1. VPt₄Si₅ (P3m1, trigonal), +1.6% biaxial strain parallel to (0001): DFT (PBEsol) DOS near E_F (about ±0.2 eV) 0.376 states/eV per atom, strain energy 7.695 meV atom⁻¹, average in-plane normal stress (+ tensile, − compressive) 4.787 GPa
2. Mn₂Fe₅Pd (Imm2, orthorhombic): HSE06 hybrid DFT (remark: not the ground state; doubtful: the run may have ended in a false, metastable or unconverged electronic or spin state) DOS near E_F (about ±0.2 eV) 0.503 states/eV per atom, spin polarization ratio near the Fermi energy -43.47 %, largest local spin magnetic moment μ_spin 3.134 μB
3. vacancy-ordered double perovskite Cs2TeBr6 (Fm-3m): GLLB-SC theoretical bandgap energy 3.5 eV [measured: optical gap = 2.2 eV (optical)]
4. TmZnSn (P6₃/mmc, hexagonal): DFT (PBEsol) formation energy -0.6 eV atom⁻¹